At the r²SCAN level, rhombohedral Ru2CO (R3m) shows a volume of 11 Å³ per atom.

According to SCAN+rVV10, monoclinic AuGa2AlSb4 (C2/m) has a volume of 24 Å³ per atom.

At the HISS level, InGa3AlSb5 (R3m) (+1% biaxial strain in the (0001) plane) shows a volume of 30 Å³ per atom.

At the r²SCAN level, hexagonal PtAgGa6 (P-6m2) (remark: doubtful: it relaxed to a cell whose proportions differ from the given one's by over 8%) shows a volume of 18 Å³ per atom.

According to DFT-LDA, CuAgSn (P4/nmm) has a volume of 19 Å³ per atom.

According to HSE, orthorhombic YAgS2 (P212121) has a volume of 22 Å³ per atom.

According to r²SCAN+SOC, tetragonal NbW4 (I4/mmm) has a volume of 16 Å³ per atom.

At the r²SCAN+rVV10 level, Sn3PO4F3 (R3) shows a volume of 17 Å³ per atom. Measurements on Sn3PO4F3 (R3) find a volume of 17.34 Å³/atom (diffraction).

According to HSEsol, hexagonal Si5C (P-6m2) has a volume of 16 Å³ per atom.

At the r²SCAN level, orthorhombic SrN6 (Fddd) shows a volume of 15 Å³ per atom.

At the HSE level, BaCuSn2 (R-3m) shows a volume of 28 Å³ per atom.

According to r²SCAN, D019 Ni3In ((11-20)-plane biaxial strain: +3%) has a volume of 13 Å³ per atom.

At the optB86b-vdW level, rhombohedral ZnGePAs (R3m) shows a volume of 22 Å³ per atom.

According to PET-OMat-S (machine-learned potential), tetragonal CoCuSn4 (P4/mmm) has a volume of 21 Å³ per atom.

At the OFR2 level, orthorhombic ordered Ge0.3Si0.7 (Imm2) shows a volume of 21 Å³ per atom.

At the PET-OMAD-S (machine-learned potential) level, RuGa2 (Fddd) (+2% biaxial strain in the (100) plane) shows a volume of 14 Å³ per atom.

At the WC level, cubic SrMgZnAl (F-43m) (1.5 GPa) shows a volume of 22 Å³ per atom.

According to PET-OMat-S (machine-learned potential), orthorhombic Ba2CdBi2 (Cmc21) has a volume of 41 Å³ per atom.

According to PET-OMat-S (machine-learned potential), tetragonal Sc3Ni2Zn (P4/mmm) ((100)-plane biaxial strain: -2.4%) has a volume of 16 Å³ per atom.

According to HSE, tetragonal FeCoNi2 (P4/mmm) ((001)-plane biaxial strain: -1%) has a volume of 11 Å³ per atom.

At the r²SCAN level, cubic Mg2Si (Fm-3m) (ε_[111] = -1%, uniaxial) shows a volume of 21 Å³ per atom. Measurements on unstrained Mg2Si (Fm-3m) find a volume of 21.34 Å³/atom (diffraction).

At the PET-OMAD-S (machine-learned potential) level, rhombohedral KNa2Hg3SbP (R3m) (remark: doubtful: it relaxed to a cell whose proportions differ from the given one's by over 8%) shows a volume of 27 Å³ per atom.

At the r²SCAN level, rhombohedral MnIrBr6 (R-3) shows a volume of 26 Å³ per atom.

According to HSE, Ba4Te3O (Pm-3m) has a volume of 40 Å³ per atom.